First-principles data

Cu₃Bi [P6₃/mmc, #194]
functional: DFT-PBEsol
density of states within about 0.2 eV of the Fermi energy: 0.300 states/eV per atom

Rb2K2Zn2SiGe [Cm]
functional: HSE12s
calculated bandgap energy: 0.72 eV

Au₅Zn₄Ge [P4/mmm, #123]
functional: DFT-PBEsol
lowest optical phonon frequency at Γ (imaginary shown as negative): 30.43 1/cm

C₅H₈Cl₈Nb₂O₅ [P2₁/c, #14]
functional: rVV10
calculated bandgap energy: 2.30 eV

Sr₂MgTe₃ [P3̄m1, #164], P3m1 order with 17% unlike pairs
functional: WC
remark: doubtful: it includes the strain energy of another functional's geometry
ΔE relative to the P3̄m1 ordered structure (33% unlike pairs): 3.814 meV/atom

BaVSbO₆ [P312, #149]
functional: PBEsol+DMFT
calculated bandgap energy: 2.19 eV

Si₂CSn [Pmm2, #25], at 4.5 GPa
functional: v2-sregTM
remark: doubtful: the average over energy may be far from the value at the Fermi level itself, and can even change the other way
density of states within about 0.2 eV of the Fermi energy: 0.403 states/eV per atom

Au₂AlGaSe₄ [I222, #23], on the lattice of Au2AlGaS4
functional: HSE06+D3(BJ)
calculated bandgap energy: 1.06 eV

Li₂TlGaSe₄ [I4̄2m, #121]
functional: PET-MAD-S 1.6 (machine-learned potential)
c44: 20.66 GPa
ν_VRH: 0.292
isotropic aggregate V_P: 3.487 km s⁻¹
transverse acoustic velocity v_T in polycrystalline form: 1.888 km s⁻¹
Θ_D (elastic): 214.5 K

Cs₂AgGeBr₅Cl [I4mm, #107]
functional: DFT-PBEsol
lowest optical phonon frequency at Γ (imaginary shown as negative): 30.48 1/cm

Pd2Ni [I4/mmm], no spin
functional: DFT-r2SCAN
average volume per atom: 13.5 A^3/atom

Ge₂TeSe₆ [P3̄1m, #162]
functional: r2SCAN+D3(BJ)
crystallographic density D_x: 5.531 g cm⁻³
mean nearest-neighbour (NN) spacing: 2.595 Å
a: 6.426 Å
lattice constant c: 6.269 Å
average distance from the Ge site to its 6 nearest neighbors: 2.573 Å

C₆H₁₆O₁₄ [P1̄, #2], -1% biaxial strain in the (001) plane
functional: rVV10
calculated direct band gap: 5.086 eV

Pd2B [I4/mcm]
functional: DFT-r2SCAN
density of states within about 0.4 eV of the Fermi energy: 0.364 states/eV per atom

Cd₃ZnSSe₃ [P3m1, #156]
functional: DFT-PBEsol
average volume per atom: 25.9 A^3/atom

GeSe2 [I-42d], at 2 GPa
functional: DFT (LDA)
remark: doubtful: it relaxed to a cell whose proportions differ from the given one's by over 8%
calculated direct band gap: 1.337 eV
measured: GeSe2 (P21/c) at ambient pressure: band gap 2.5 eV (crystalline)

Pb₂CdSSe₂ [I4mm, #107]
functional: DFT-HSE06
calculated direct band gap: 1.364 eV

BaCuSb [P6₃/mmc, #194]
functional: DFT-PBEsol
ΔH_f: -0.71 eV atom⁻¹

Lu₂IrCo [P4/mmm, #123], at 5 GPa
functional: DFT-PBEsol
optical reflectivity at a wavelength of 589 nm: 49.16 %
optical constant n at 589 nm: 2.394
optical extinction coefficient at a wavelength of 589 nm: 2.705
optical constant n at 193 nm: 1.860
optical extinction coefficient at a wavelength of 193 nm: 2.385

Zn2PbSe4 [I-4]
functional: DFT-PBEsol
ΔH_f: -0.38 eV atom⁻¹

Pt₂NiAg₃ [C2/m, #12], on the lattice of Pt2NiCu3
functional: PET-OMat-S (machine-learned potential)
bulk modulus: 381 GPa

K₂MgZrSe₃S [C2/m, #12], C2/m order with 44% unlike pairs
functional: DFT (LDA)
remark: doubtful: it includes the strain energy of another functional's geometry
relative energy E_rel (reference: Pm ordering): 9.903 meV/atom

Sr₄Ni₃PdIn₄ [Pm, #6], -2% biaxial strain in the (010) plane
functional: SevenNet-l3i5 (machine-learned potential)
average volume per atom: 24.0 A^3/atom

Fe₂Mo [P6₃/mmc, #194], -0.75% biaxial strain in the (11-20) plane
functional: DFT-PBEsol
lattice constant c: 7.577 Å
crystallographic density D_x: 9.901 g cm⁻³
mean nearest-neighbour (NN) spacing: 2.399 Å
smallest first-neighbour distance of iron: 2.238 Å
d_max from Fe to its first coordination shell: 2.375 Å
ε_zz (z normal to the (112̄0) plane): 0.557 %
measured: unstrained Fe2Mo (P63/mmc): a = 4.73, c = 7.76 Å (powder)